Simulation summary

| formula | space group | system | theory | remark | computed band gap [eV] | measured |
|---|---|---|---|---|---|---|
| SnCd4Se5 | I-4 | - | HSE06 | - | 1.87 | - |
| SnB2O3H2 | P31m | - | RS-DDH+SOC | - | 4.16 | - |
| TiBaP2S8 | P-3, #147 | (0001)-plane biaxial strain: +4.5%, cell clamped out of plane | HSE06 | - | 1.55 | - |
| In2Mg | C2/c, #15 | - | HSE06 | - | 0.00 | - |
| RhW2 | Fd-3m, #227 | in the unit cell of Cr2Rh | HSE06 | - | 0.00 | - |
| VMoS3Te | P3m1, #156 | - | LDA | - | 0.00 | - |
| W2Mo2Se3S5 | Cm, #8 | - | DD-r2SCANH | - | 1.37 | - |
| SnSe2O6 | P21/c, #14 | -1.2% biaxial strain parallel to (100) | HSE06 | - | 4.99 | - |
| VK2I3F | Immm, #71 | - | r2SCAN | - | 1.01 | - |
| KCsGeCl6 | F-43m, #216 | - | HISS | - | 4.05 | - |
| SnPb3S4 | P4/mmm, #123 | - | r2SCAN-L | doubtful: the gap is so narrow that the bands may be crossed or inverted | 0.14 | - |
| rock-salt CsBr | Fm-3m, #225 | - | B1WC | - | 5.51 | CsBr (Pm-3m): band gap 7.3 eV |
| TiZrSe2Te2 | P3m1, #156 | uniaxial [11-20] strain of +0.5% | HSE06+D3(BJ) | - | 0.00 | - |
| Sc2S3 | R-3, #148 | external pressure of 1 GPa | DD-RSH-CAM | - | 2.80 | Sc2S3 (Fddd) at ambient pressure: band gap 2.53 eV (powder, diffuse reflection spectroscopy) |
| WV4Ti | F-43m, #216 | +2% biaxial strain parallel to (001) | r2SCAN | - | 0.00 | - |
| Al2S3 | C2/m, #12 | - | rVV10 | - | 1.95 | Al2S3 (P61): band gap 4.1 eV |
| Ba4As2HBr | R-3m, #166 | +3% biaxial strain parallel to (0001) | r2SCAN | - | 1.64 | - |
| 1T-HfSe2 | P-3m1 | - | HSE06+D3(BJ) | - | 1.18 | band gap 1.13 eV |
| Cd3ZnSTe3 | R3m | - | r2SCAN+D3(BJ) | - | 0.75 | - |
| ScCu2 | P6/mmm | on the lattice of ScZn2 | optB88-vdW | - | 0.00 | - |
| Li2RbAs | R3m, #160 | - | HSE06 | - | 0.78 | - |
| In2Ga3Sb5 | I-4m2 | - | HSE06 | - | 0.43 | Ga0.6In0.4Sb (alloy, F-43m): band gap 0.4 eV (polycrystal, 300 K, electrical and optical) |
| AgIr2In3 | P4/mmm, #123 | - | PBEsol+SOC | - | 0.00 | - |
| Hg3CdMgS5 | R3m, #160 | - | r2SCAN | - | 0.53 | - |